[r²SCAN] BiRhGeO6(10-10) slab (No. 163), Ge (out of RhGe) termination above a half layer of O, a half layer of O, Rh (out of RhGe) and Bi2O4: local magnetic moment of the topmost Rh atoms = 0.56 μ_B
[r²SCAN+rVV10] C8H8Br2CoN2S2(10-1) slab (No. 15), Br termination above 2 H: surface energy = 0.12 J/m2
[r²SCAN] MnAuSn (F-43m), neutral Mn vacancy, Mn-rich: defect formation energy (no ionic relaxation) = 1.32 eV, variation of the total magnetic moment = -5 μ_B
[r²SCAN with HSE06 band edges] 2H-YCuO2, Y_i: N_unpaired (q = +3) = 0.00, N_unpaired (q = +2) = 1, N_unpaired (q = +1) = 0.00, N_unpaired (q = 0) = 1, N_unpaired (q = -1) = 0.00, N_unpaired (q = -2) = 1
[HSE06] scheelite-type YVO4 (No. 88), F_O: (+/0) CTL above the VBM = 2.45 eV, (+/0) CTL below the CBM = 1.95 eV
[HSE06] wurtzite GaN (No. 186), (Cd_Ga + Be_Ga) complex (remark: the host may rearrange around Be_Ga–Cd_Ga(+1)): association energy for Fermi energy at the valence band edge (isolated defects minus complex) = 0.89 eV
[r²SCAN+rVV10] PaS2I (No. 59): volume per atom = 29.8 A^3/atom
[HSE06] diamond (C), (Be_C + B_C) complex: net spin magnetic moment ms at defect charge 0 = 1 μ_B, net spin magnetic moment ms at defect charge -1 = 0 μ_B, net spin magnetic moment ms at defect charge -2 = 1 μ_B
[HSE06] Y3Al5O12, C hopping between interstitial positions, garnet, +4 charge state (remark: this method missed its lab check): ΔEm for three-dimensional migration = 2.07 eV
[r²SCAN] cubic La2O3: E_f = -3.68 eV atom⁻¹; vs expt.: La2O3 (P-3m1): formation enthalpy -1793 kJ/mol (298 K, combustion calorimetry)
[HSE06] stillwellite-type BaBPO5(11-20) slab, 2 O termination above BaP, 2 O and 2 B, from the bulk band edges: ionisation energy = 7.86 eV
[r²SCAN+rVV10] NbSe2 (No. 164): layer thickness between outermost atomic planes = 3.29 Å, monolayer strain on release from the crystal = 0.2 %, layer-to-layer distance in the crystal = 6.28 Å, min. interlayer contact length = 3.60 Å
[r²SCAN] LaTi2Al20 (No. 227), paired Al-on-Ti and Ti-on-Al antisites, charge: 0: formation energy of a close antisite pair = 2.40 eV
[r²SCAN] V5S4(110) slab (No. 87), S termination above V: local magnetic moment of the topmost V atoms = 1.58 μ_B
[r²SCAN+rVV10] BiSeBr(100) slab (No. 62), Se termination above Bi: isotropic surface stress f (tensile positive) = 0.0 N/m
[r²SCAN] Y4Zr3O12(21-3) slab (No. 2), Y2ZrO6 termination above Zr: surface energy = 1.36 J/m2
[HSE06] TaNbO5 (No. 15), random solid solution: calculated fundamental gap including spin–orbit effects = 4.29 eV, calculated smallest direct band-gap energy Eg,dir = 4.50 eV, calculated band gap bowing parameter = 0.65 eV
[r²SCAN+rVV10] V1.75Ru0.25O5 (Pmmn), random alloy: mean absolute spin magnetic moment within Ru atomic spheres = 0.35 μ_B
[r²SCAN with HSE06 band edges] ZnGaAlO4 (Imma), Al vacancy: emission linewidth at 300 K for electron capture by the -2 charge state = 0.67 eV
[HSE06] zinc-blende CdTe (F-43m), Na on Cd's site next to P on Te's site (remark: shallow levels aren't counted): lowest stable charge state = -2 e
[r²SCAN+rVV10] C12H12CdI2N6 (P-1), (11-1) surface, ending in 2 H over 2 H and C2I: calculated surface electronic gap = 1.63 eV
[r²SCAN with HSE06 band edges] Cu2MgSiS4 (I-42m), Si on Mg's site: (−/2−) CTL above the VBM = 2.60 eV, (−/2−) CTL below the CBM = 0.38 eV
[r²SCAN+U+rVV10] C4H12N2O6V2 (P21/c), (101) surface, ending in half a plane of O2H2 over H (out of VCNH), H (out of COH3), COH2 (out of COH3), VCN (out of VCNH), half a plane of O2H2 and O2H2, from the bulk band edges: ionisation energy = 7.14 eV
[r²SCAN] Cu2ZnSnSe2S2 (Fmm2), (100) surface, ending in ZnSnSe2 over Cu2S2 and, on the other side, ending in Cu2S2 over ZnSnSe2: surface energy averaged over both terminations = 0.48 J/m2, azimuthally averaged mean surface stress (tensile > 0) = 0.4 N/m